Calculated properties

formula	space group	system	theory	remark	result	experiment
HBr phase III	-	+1.2% (001) biaxial strain	rev-vdW-DF2	-	theoretical bandgap 4.46 eV	-
W3Co3Pt2	Pmm2	-	PBEsol	-	mean density of states in a window of roughly ±0.2 eV centred on E_F 1.009 states/eV per atom; spin polarisation in the vicinity of the Fermi level -34.89 %; maximum local spin moment 1.639 μB	-
CoNi7Si2	I4/mmm	-	PBEsol	not the ground state	average volume per atom 11.4 A^3/atom	-
Al5N3As2	C2	-	PBEsol	doubtful	direction-averaged optical dielectric constant 8.445; static refractive index n(0) averaged over directions 2.906	-
Hf2SnS5Se	P3m1	-	r2SCAN+D3(BJ)	-	harmonic average of the effective mass of holes over crystal directions 0.334 mₑ	-
Ba4CaTe5	R-3m	+3% biaxial strain in the (0001) plane	MVS	-	theoretical bandgap 2.11 eV	-
Sn3Ge2Si7	P3m1	-	HISS+SOC	-	theoretical bandgap 0.88 eV	-
VAu2Ag6	C2/m	-	r2SCAN	not the ground state	mean density of states in a window of roughly ±0.2 eV centred on E_F 0.404 states/eV per atom; spin polarisation in the vicinity of the Fermi level 24.80 %; maximum local spin moment 2.565 μB	-
TiRu2Pt	P4/mmm	-	PBEsol+DMFT	-	largest long-lived d-shell local moment in the paramagnetic state 0.156 μB; largest instantaneous d-shell moment m_inst 1.565 μB; mass enhancement m*/m 1.177	-
SiP	Pnnm	at p = 8 GPa	r2SCAN+SOC	-	average volume per atom 16.2 A^3/atom	SiP (Cmc21) at ambient pressure: volume 20.64 Å³/atom (293 K, diffraction)
ZrFeCo4	F-43m	-	EAM (force field)	-	Voigt–Reuss–Hill shear modulus 71.97 GPa; VRH Young's modulus 192.2 GPa; C11 264.2 GPa; C12 159.4 GPa; C44 89.03 GPa; ν_H 0.335	-
Ba3In2O6	I4/mmm	under uniaxial strain of -0.75% in the [100] direction	PBEsol	-	harmonic average of the effective mass of holes over crystal directions 0.941 mₑ; strain energy 0.200 meV atom⁻¹; uniaxial stress σ (positive in tension) -0.421 GPa	-
In2Ga4Te5Se	Cm	-	PET-MAD-S 1.6+D3(BJ) (machine-learned potential)	-	E_f -0.47 eV per atom	-
ScGe2	Cmcm	-0.8% biaxial strain in the (001) plane	r2SCAN	-	mean density of states in a window of roughly ±0.2 eV centred on E_F 0.368 states/eV per atom; strain energy 1.156 meV atom⁻¹; mean in-plane stress σ_∥ (positive = tensile) -1.343 GPa	-
Mg3Pt2Cd2	R-3m	lattice fixed to that of Mg3Pt2In2	PBEsol	-	bulk modulus B 86 GPa	-
InAl2As3	Cc	-	HSE06	-	strong-absorption edge at α = 10 × 10⁴ cm⁻¹ 3.051 eV; power reflection coefficient at 589 nm 28.40 %; real part of the complex refractive index at 589 nm 3.282; Im(ñ) at 589 nm 0.018; real part of the complex refractive index at 193 nm 1.834; Im(ñ) at 193 nm 2.808	-
ZrTeS4	P2/m	-	MN12-SX	-	theoretical bandgap 1.54 eV	-
ZnSbP	P3m1	-	LDA	-	E_f 0.13 eV per atom	-
Na4AuH3	Fmmm	-	MS0	doubtful: it includes the strain energy of another functional's geometry	E_f -0.17 eV per atom	-
FeMnPtAu5	Pmm2	-	LDA	-	net magnetic moment μ 0.90 μ_B/atom	-
PbRuO3	P21/m	at 6 GPa	MACE-MPA-0+D3(BJ) (machine-learned potential)	-	average volume per atom 12.6 A^3/atom	-
In5GaAs3Sb3	Pmm2	-0.75% (100) biaxial strain	mBEEF	-	power reflection coefficient at 589 nm 39.24 %; real part of the complex refractive index at 589 nm 3.915; real part of the complex refractive index at 193 nm 0.943; Im(ñ) at 193 nm 2.216	-
C16H8N2	P-1	at 4 GPa	HSE06+D3	-	theoretical bandgap 1.78 eV	-
NbF5	P4/n	-	rev-vdW-DF2	-	conduction-band effective mass 3.24 mₑ	-